Within DFT-PBEsol, TiCu2Al in P4/mmm is found to have a B_0 of 139 GPa.

Within PET-MAD-S 1.6 (machine-learned potential), Pt5Pd in Cmmm (+1.5% shear strain between [001] and [100]) is found to have a wavenumber of the lowest-lying optical phonon at the Brillouin zone centre (negative if imaginary) of 92.82 1/cm.

Within TM, ScGaAlN3 in P3m1 is found to have a hole effective mass (harmonic mean over directions) of 0.663 mₑ.

tetragonal SrC2 in I4/mmm (-2.4% biaxial strain in the (110) plane) was studied in DFT-PBEsol, where its mean atomic volume equals 18 Å^3/atom. Experimentally, unstrained SrC2 (I4/mmm) has a volume of 19.09 Å³/atom (diffraction).

Within PET-OMat-S (machine-learned potential), La2Cu2GeZn in P-6m2 (remark: doubtful: the cell is unstable against strain in DFT) is found to have a B_0 of 66 GPa.

TlInSeCl6 in I-4 (on the lattice of TlInSeBr6) was studied in evGW0@PBEsol, where its calculated min. direct gap equals 4.603 eV.

Within DFT-r2SCAN, LaCuGa2 in R-3m is found to have a mean atomic volume of 21 Å^3/atom.

Within PET-OMAD-S (machine-learned potential), BeHg3S4 in P-43m is found to have a Voigt–Reuss–Hill shear modulus of 21.77 GPa, a Young's modulus E in the Hill approximation of 58.82 GPa, a Γ-point frequency of the computational cell's topmost phonon branch of 480.5 1/cm, a formation energy referenced to the F-43m phases of BeS and HgS of 36.41 meV per atom, a Poisson's ratio ν_H in the Hill approximation of 0.351 and a polycrystalline longitudinal sound velocity of 3.678 km s⁻¹.

Within DFT-PBEsol, CuO in F-43m (+1.2% uniaxial strain along [110]) (remark: without LO-TO splitting) is found to have a top zone-centre optical mode of 326 1/cm. Experiment gives unstrained CuO (monoclinic tenorite, C2/c) a highest zone-centre phonon of 633.5 cm⁻¹ (powder, in situ Raman).

VWCN in P3m1 was studied in DFT-HSE06, where its DOS within ~0.2 eV of E_F equals 0.084 states/eV per atom.

Within PET-MAD-S 1.6 (machine-learned potential), alpha-Sn in Fd-3m (+1% biaxial strain in the (111) plane) is found to have a mean atomic volume of 36 Å^3/atom. Measurements on unstrained Sn (Fd-3m) find a volume of 34.19 Å³/atom (diffraction).

Within DFT-HSE06, Zr2Zn3In in Pmm2 is found to have a B_0 of 105 GPa.